First-principles data

| Formula | Symmetry | Case | Method | Remark | Result | experiment |
|---|---|---|---|---|---|---|
| (0 1 0)-oriented CaSn4Se6 surface | Cmm2 | 8.8 Å film | DFT-r2SCAN | doubtful: it includes the strain energy of another functional's geometry | surface energy γ 0.20 J/m2 | - |
| TaPd2 | Immm | - | mBEEF | doubtful: it includes the strain energy of another functional's geometry | formation enthalpy -0.50 eV per atom | - |
| 6H-BaFeO3 | P63/mmc | Cd substituting for Fe (site 2 of 2), 1 in 6 | BEEF-vdW | - | electronic DOS in a window of about ±0.4 eV centered on the Fermi energy 0.273 states/eV per atom; electron spin polarization in an energy window around E_F -37.09 %; total magnetic moment per cell 17.58 Bohr magnetons; highest spin magnetic moment among all atomic sites 3.606 Bohr magnetons | - |
| In3NP2 | Imm2 | sulfur replacing phosphorus (S_P), 1 in 10 | DFT-r2SCAN | - | cell length a 3.966 Å; b 11.94 Å; c 5.581 Å; average of the 4 shortest interatomic distances from the doping site 2.625 Å; ΔV_atom/V_atom 0.615 % | - |
| LaZnF5 | C2/c | neutral copper interstitial defect (Cu_i), 28-atom cell | DFT-r2SCAN | - | largest displacement of a host atom 1.644 Å | - |
| Pb4S3Se | P-1 | neutral lead vacancy (V_Pb) (next to 4 S and 2 Se), 32-atom cell | DFT (LDA) | - | calculated largest energy gap near the Fermi level 0.478 eV; calculated ε(lowest unoccupied) − ε(highest occupied) 0.000 eV | - |
| ZnCdSn2Sb4 | I-4 | - | WC | - | volume per atom 32.4 A^3/atom | - |
| Ca2Mn3O8 | C2/m | - | DFT-HSE06 | not the ground state | highest spin magnetic moment among all atomic sites 2.768 Bohr magnetons | ordered moment 2.5 μB (for Mn, give or take 0.2, the larger of two Mn sites' moments, at 4 K, by neutron diffraction, on a powder) |
| cadmium sulfide (CdS) | P4_2/mnm | (1 0 1) face, 10.7 Å film | MS2 | doubtful: it includes the strain energy of another functional's geometry | surface energy γ 0.42 J/m2 | - |
| SnSi5N8 | Pm | - | DFT-PBEsol | - | volume per atom 11.3 A^3/atom | - |
| (10-11)-oriented Ta7Ir6 surface | R-3m | 8.9 Å film | HSE03 | doubtful: it includes the strain energy of another functional's geometry | surface energy γ 3.01 J/m2 | - |
| (1 0 0)-oriented PdTe5 surface | P2/m | 20.3 Å film | DFT-PBEsol | - | vacuum work function 4.73 eV | - |